Computed values

Calculations on monoclinic Mg6SSe5 [Cm] with PET-OMat-S (machine-learned potential) yield a heat of formation of -1.28 eV/atom.
With DFT-PBE, we obtain for zinc-blende AlAs [F-43m] a Voigt–Reuss–Hill shear modulus of 39.80 GPa, a polycrystalline Young's modulus (Hill) of 99.74 GPa, an elastic stiffness coefficient c11 of 103.8 GPa, an elastic stiffness coefficient c12 of 49.08 GPa, an elastic stiffness coefficient c44 of 51.13 GPa and a Voigt-Reuss-Hill Poisson ratio ν_VRH of 0.253. Experimentally, AlAs (F-43m) has a shear modulus of 44 GPa, a Young's modulus of 116 GPa, a C11 of 119.3 GPa (zinc blende, 300 K), a C12 of 57.2 GPa (zinc blende, 300 K), a C44 of 59.4 GPa (cubic, 298 K) and a Poisson's ratio of 0.27.
With DFT-PBEsol, we obtain for hexagonal SnTi2 [P6_3/mmc] an atomic volume of 17.7 Å^3/atom. Measurements on it find a volume of 17.81 Å³/atom (diffraction).
Calculations on trigonal V4C2AsP [P-3m1] (superlattice, 2/2 stacking) with DFT (r2SCAN) yield a theoretical band gap E_g of 0.00 eV.
With DFT-PBEsol, we obtain for SnPb [P4/mmm] (1 + 1 superlattice) a Drude plasma energy ħω_p averaged over directions of 9.299 eV, a Drude plasma frequency for light polarized in the basal plane of 9.519 eV, a Drude ħω_p (c-axis component) of 8.840 eV, a product of resistivity and electron mean free path, averaged over directions of 8.096 10⁻¹⁶ Ω m², an in-plane ρλ product of 7.791 10⁻¹⁶ Ω m² and a (ρλ)_c of 8.783 10⁻¹⁶ Ω m².
With DFT-PBEsol, we obtain for wurtzite GaP [P6_3mc] an average electron effective mass of 0.17 m_0. When GaP (zincblende, F-43m) is measured, the electron mass is 0.35 m_e.
Calculations on a sheet of FeBr2 (two layers, parallel, Br over a deeper Br) with rev-vdW-DF2 yield a work function Φ of 5.42 eV.
Calculations on SnSiO4 [F-43m] with SevenNet-l3i5 (machine-learned potential) yield a Voigt–Reuss–Hill shear modulus of 21.02 GPa, a polycrystalline Young's modulus (Hill) of 58.88 GPa, an elastic stiffness coefficient c11 of 112.9 GPa, an elastic stiffness coefficient c12 of 91.07 GPa, an elastic stiffness coefficient c44 of 32.55 GPa and a Γ-point frequency of the computational cell's topmost phonon branch of 1042 cm^-1.
With PBE+D3(BJ), we obtain for a freestanding sheet of NiClBr (bilayer, 180° twist, Cl on top of Ni) a magnetization M of 0.67 Bohr magnetons per atom.
Calculations on orthorhombic NbTaCTe [Imm2] with PET-OMAD-S (machine-learned potential) yield a heat of formation of -0.05 eV/atom.
With r2SCAN+D3(BJ), we obtain for monoclinic MoTaS4 [Cm] a D(E) averaged from about 0.4 eV below to about 0.4 eV above E_F of 0.434 states/eV per atom.
Calculations on FeMo [Pm-3m] (1 + 1 superlattice) with DFT-PBE yield a magnetization M of 0.96 Bohr magnetons per atom.
Calculations on a sheet of SnBiSbS4 (two layers, parallel, S over Sb) with DFT-PBE (remark: doubtful) yield an ionization potential of 5.74 eV.
Calculations on a freestanding sheet of BiSbSe2Te (two monolayers in the same orientation, selenium above selenium) with DFT (LDA) (remark: doubtful) yield an ionization potential of 5.67 eV.
Calculations on a freestanding sheet of Bi2MnTe4 (2L, θ = 180°, Te atop Te) with vdW-DF-cx yield a magnetization M of 0.71 Bohr magnetons per atom.
Calculations on a freestanding sheet of HfSeTe (two monolayers in the same orientation, tellurium above tellurium) with PBE+D3(BJ) yield a D(E) averaged from about 0.2 eV below to about 0.2 eV above E_F of 0.217 states/eV per atom and a bilayer binding energy of 0.442 J/m².
Calculations on monoclinic ZnMgCd2SeTe3 [Pm] (superlattice, 1/1 stacking) with DFT-PBE yield an atomic volume of 32.3 Å^3/atom.
Calculations on orthorhombic SnNiCu2 [Cmcm] with SevenNet-0 (machine-learned potential) yield a heat of formation of -0.08 eV/atom. Experimentally, SnNiCu2 (alloy, Fm-3m) has a formation enthalpy of -56.39 kJ/mol (298 K, tin solution drop calorimetry).
Calculations on a sheet of InGaSeTe (two layers, parallel, Se over a hollow) with PBE+D3(BJ) (remark: doubtful) yield an ionization potential of 4.79 eV.
With DFT-PBEsol, we obtain for Ge2SiCAs4O2 [P1] (1 + 1 superlattice) an orientationally averaged effective hole mass (harmonic average) of 0.418 m_0.
Calculations on BaSrO4 [Amm2] (1 + 1 superlattice) with DFT-PBEsol yield an average electron effective mass of 1.02 m_0.
With RPBE, we obtain for orthorhombic Cd3SSe2 [Imm2] an average electron effective mass of 0.10 m_0.
With DFT (LDA), we obtain for TiMoSSe2Te [Pm] (2 + 2 superlattice) a D(E) averaged from about 0.4 eV below to about 0.4 eV above E_F of 0.384 states/eV per atom.
Calculations on α-Cr with revPBE yield a D(E) averaged from about 0.4 eV below to about 0.4 eV above E_F of 0.722 states/eV per atom.
Calculations on trigonal GeSSe [P3m1] with PBE+D3(BJ) yield a Voigt–Reuss–Hill shear modulus of 21.71 GPa, a polycrystalline Young's modulus (Hill) of 54.99 GPa, an elastic stiffness coefficient c11 of 125.0 GPa, an elastic stiffness coefficient c12 of 42.93 GPa, an elastic stiffness coefficient c13 of 17.27 GPa and an elastic stiffness coefficient c33 of 32.73 GPa.
With SevenNet-0 (machine-learned potential), we obtain for trigonal VNbTa2C2 [P3m1] (superlattice, 1/1 stacking) an elastic stiffness coefficient c44 of 51.50 GPa, a Voigt-Reuss-Hill Poisson ratio ν_VRH of 0.348, a longitudinal wave velocity of the polycrystalline aggregate of 5.140 km s⁻¹, a polycrystalline transverse sound velocity of 2.479 km s⁻¹ and a Debye temperature derived from elastic moduli of 348.2 K.
With DFT (LDA), we obtain for HfZrV2Re2 [Imm2] (1 + 1 superlattice) a D(E) averaged from about 0.4 eV below to about 0.4 eV above E_F of 0.647 states/eV per atom.
With DFT (LDA), we obtain for a freestanding sheet of ordered In0.5Ga0.5Se (2L, θ = 180°, Se-over-hollow registry) (remark: doubtful) an ionization potential of 5.78 eV.
With DFT (LDA), we obtain for tetragonal ZnMgAuNi [P4/mmm] (superlattice, 1/1 stacking) a theoretical band gap E_g of 0.00 eV.
With DFT (LDA), we obtain for a freestanding sheet of Pt3Se4Te2 (parallel-stacked bilayer, Se on top of Te) (remark: doubtful) a D(E) averaged from about 0.2 eV below to about 0.2 eV above E_F of 0.286 states/eV per atom.
Calculations on AlGaN2 [P3m1] (1 + 1 superlattice) with PBE+D3 yield an atomic volume of 11.1 Å^3/atom.
With SevenNet-0 (machine-learned potential), we obtain for trigonal ordered Ta0.5Nb0.5N [P-3m1] a Voigt–Reuss–Hill shear modulus of 88.66 GPa, a polycrystalline Young's modulus (Hill) of 242.6 GPa, an elastic stiffness coefficient c11 of 369.3 GPa, an elastic stiffness coefficient c12 of 261.8 GPa, an elastic stiffness coefficient c13 of 258.2 GPa and an elastic stiffness coefficient c33 of 490.0 GPa.